Simulation summary

BeAg11Mg4 (space group Pm-3m, #221); r²SCAN; formation energy per atom: -0.1 eV atom⁻¹
Ge2SbTe4 (space group R-3m); r²SCAN+rVV10; computed band-gap energy: 0.0 eV
AlRe2 (space group I4/mmm, #139); r²SCAN; atomic volume: 14 A^3/atom
Ag2SiTe3 (space group Cc, #9); r²SCAN; density: 5.71 g cm⁻³; signed distance to the hull of all other phases (positive above): 11 meV per atom; cohesion energy: 2.97 eV atom⁻¹
calcium difluoride (space group Fm-3m, #225); r²SCAN+rVV10; computed band-gap energy: 8.0 eV [measured: optical gap 11.2 eV (VUV reflectance)]
cesium monoantimonide (space group Cmcm, #63); HSE06+D3; atomic volume: 43 A^3/atom [measured: CsSb (P212121): volume 46.16 Å³/atom (diffraction)]
Ta4Bi5AgO18 (space group Pmc2_1, #26); HSE06; magnetic moment per atom: 0.0 μB/atom
ZnLiNaB2O5 (space group P-1, #2); a learned potential, on slabs that it relaxed and DFT didn't; mean surface energy γ of the equilibrium morphology (slabs relaxed by ML force field, not by DFT): 0.42 J/m²; Wulff area fraction of the main facet family from slabs relaxed with a machine-learning potential but not with DFT: 49 %; Wulff shape flatness (MLIP-relaxed slabs, no DFT relaxation): 1.7; elongation of the Wulff polyhedron based on surface slabs relaxed by a machine-learned force field instead of DFT: 1.49; Wulff shape sphericity (MLIP-relaxed slabs, no DFT relaxation): 0.78
BiSn3La8ON2F(101) (space group P2_1, #4); r²SCAN (remark: on (101), N next to La, H to La and Sn); r2SCAN activation energy for dissociation of adsorbed NH3: 0.70 eV; r2SCAN TS energy for NH3 dissociation relative to the gas-phase molecule and clean surface: -0.23 eV; NH3 dissociated-state energy with the fragments next to each other (r2SCAN meta-GGA): -1.48 eV
Al2Zn2S5 (space group P2_1, #4); r²SCAN; density: 3.06 g cm⁻³; signed distance to the hull of all other phases (positive above): 15 meV per atom; cohesion energy: 3.90 eV atom⁻¹
BiSn (space group P6_3/mmc, #194); r²SCAN+rVV10; B_0: 28 GPa
BeHgTe2 (space group I-42d, #122); the study of doping limits (r²SCAN+rVV10, against HSE06's band edges); p-type Fermi-level pinning energy above the valence-band maximum: -0.54 eV; n-type dopability limit below the conduction-band minimum (CBM): 0.79 eV
K2AgSbO4 (space group P4/mmm); r²SCAN; computed band-gap energy: 0.4 eV
Nd2CoO4 (space group I4/mmm); HSE06; formation energy per atom: -2.8 eV atom⁻¹
chalcopyrite CdSiAs2 (space group I-42d); a search for surface states (r²SCAN) (remark: may differ on a face or cut of like energy); computed energy depth to which empty surface states extend into the bandgap: 0.24 eV; computed extent of occupied surface states into the band gap: 0.00 eV; computed energy range of the band gap covered by surface states: 0.24 eV
barium tetrafluoridobromate(III) (space group I-4, #82), (101) facet; r²SCAN (remark: may be polar); surface formation energy: 0.3 J/m²
RuHfTe(331) (space group F-43m, #216); r²SCAN+rVV10 (remark: may be polar); surface formation energy: 1.9 J/m²
PuOTe (space group P4/nmm); r²SCAN; density: 10.55 g cm⁻³; signed distance to the hull of all other phases (positive above): 18 meV per atom; cohesion energy: 5.20 eV atom⁻¹; N(E_F): 0.20 per eV per atom
AlGaCu2Se2S2(11-1) (space group C2, #5); r²SCAN+rVV10; semilocal EA: 4.01 eV; ionisation potential from a semi-local functional: 5.38 eV
WNa5SbSe8 (space group C2, #5); r²SCAN; atomic volume: 29 A^3/atom
Pt5Ni2Co5(113) (space group P4/mmm, #123); r²SCAN; O adsorption energy (r2SCAN): -0.34 eV
Al8ZrC7 (space group R-3m, #166), neutral Al-site vacancy (V_Al); r²SCAN; change in net spin moment caused by a single vacancy: 1.15 μB
In2Sc4CaS8 (space group Pm, #6); r²SCAN+rVV10; magnetic moment per atom: 0.0 μB/atom
Zn2I3F (space group Cmc2_1, #36); HSE06; computed E_g^dir: 3.03 eV; computed electronic band gap E_g with SOC included: 2.99 eV; density: 3.83 g cm⁻³; signed distance to the hull of all other phases (positive above): 79 meV per atom
Sr3SnF2 (space group Cmcm); HSE06; computed E_g^dir: 1.47 eV; computed electronic band gap E_g with SOC included: 1.40 eV
Y5Ge3 (space group P6_3/mcm, #193); r²SCAN; G: 56 GPa; Young modulus: 133 GPa
Cd7Hg7GdLiTe8Se8 (space group Pm, #6); r²SCAN+rVV10; density: 6.73 g cm⁻³; signed distance to the hull of all other phases (positive above): 84 meV per atom; cohesion energy: 2.47 eV atom⁻¹
OsTl2O5 (space group P6_3/m, #176); r²SCAN; formation energy per atom: -1.0 eV atom⁻¹
Ta2Sc4C5 (space group P2/m, #10); r²SCAN; B_0: 179 GPa
GdBO3 (space group Pnma); r²SCAN; lowest optical phonon frequency at Γ: 25 cm-1
TiSi31C32 (space group P-43m, #215); r²SCAN+rVV10; computed band-gap energy: 1.8 eV
Hf3AsN3 (space group C2/m); r²SCAN; atomic volume: 16 A^3/atom